{"compound": "Al3Au2Hf3Rh", "space_group": "P-62m, no. 189", "method": "r²SCAN", "electric field gradient V_zz at Au [×10²¹ V/m²]": -13.7, "quadrupole asymmetry parameter for gold": 0.00, "magnitude of C_Q(Au) [MHz]": 182, "Au NQR frequency ν_NQR (highest line) [MHz]": 90.8}
{"compound": "Cr2GaO8Rb", "space_group": "C2/m, no. 12", "system": "calculated at 300 K", "method": "r²SCAN", "median phonon scattering time for heat-carrying modes in the direction of best heat conduction [ps]": 1.4}
{"compound": "Al4CaV2", "space_group": "I4/mmm, no. 139", "method": "r²SCAN", "energy above hull (E_hull) [meV per atom]": 26}
{"compound": "Ba2O8V2Zn", "space_group": "P21/c, no. 14", "system": "r2SCAN-optimized structure", "method": "G0W0 from r2SCAN, plus r2SCAN's shift by spin-orbit coupling", "calculated direct gap E_g^dir [eV]": 5.73}
{"compound": "BiSbTe3", "space_group": "R3m, no. 160", "method": "HSE06 + SOC", "intrinsic a-axis thermopower at 300 K [μV K⁻¹]": -7, "intrinsic a-axis thermopower at 900 K [μV K⁻¹]": -6}
{"compound": "Cu2SiS3", "space_group": "Imm2", "method": "GW (G0W0 from r2SCAN)", "calculated electronic band gap [eV]": 1.3, "experimental value": "Cu2SiS3 (Cc): band gap = 2.56 eV (powder)"}
{"compound": "LaCuSi", "space_group": "P63/mmc", "system": "holes", "method": "r2SCAN + SOC", "remark": "The undoped crystal's own electrons and holes change the coefficient by 10 μV/K or more up to 10²¹ per cm³ at 300 K, up to 10²¹ at 600 K and up to 10²¹ at 900 K, and the second set's often at heavier doping and lower temperature too. Those values, of which some even have their sign reversed, hang on the overlap, and on giving electrons and holes the same relaxation time. r2SCAN can close a real gap. HSE06 gives these bands no gap", "S (600 K, doping 1e+18 cm⁻³) [μV K⁻¹]": -15, "S (600 K, doping 1e+19 cm⁻³) [μV K⁻¹]": -15, "S (600 K, doping 1e+20 cm⁻³) [μV K⁻¹]": -14, "S (600 K, doping 1e+21 cm⁻³) [μV K⁻¹]": -6}
{"compound": "BCoFe", "space_group": "Fmmm, no. 69", "method": "r2SCAN + SOC", "anisotropy constant K [MJ/m³]": 0.62, "magnetic anisotropy energy (MAE) [meV per magnetic atom]": 0.051, "magnetic anisotropy field H_K [T]": 0.97, "κ (magnetic hardness)": 0.55, "upper bound on (BH)_max [kJ/m³]": 519}
{"compound": "Nb5PbSe8", "space_group": "C2/m, no. 12", "method": "r²SCAN", "Curie–Weiss temperature [K]": 7.5}
{"compound": "Ni4Pt3Rh2", "space_group": "C2/m, no. 12", "method": "r²SCAN", "quadrupole asymmetry parameter for rhodium": 0.61}
{"compound": "Ba2LaS5Sn", "space_group": "Cmc21, no. 36", "method": "r2SCAN + SOC", "remark": "The undoped crystal's own electrons and holes change the coefficient by 10 μV/K or more up to 10²¹ per cm³ at 300 K, up to 10²¹ at 600 K and up to 10²¹ at 900 K, and the second set's often at heavier doping and lower temperature too. Those values, of which some even have their sign reversed, hang on the overlap, and on giving electrons and holes the same relaxation time. r2SCAN can close a real gap. HSE06 gives these bands no gap", "intrinsic a-axis thermopower at 900 K [μV K⁻¹]": 6}
{"compound": "delafossite CuO2Y", "space_group": "R-3m, no. 166", "method": "GW (G0W0 from r2SCAN)", "calculated electronic band gap [eV]": 4.2, "experimental value": "CuO2Y (phase not stated): optical gap = 3.5 eV"}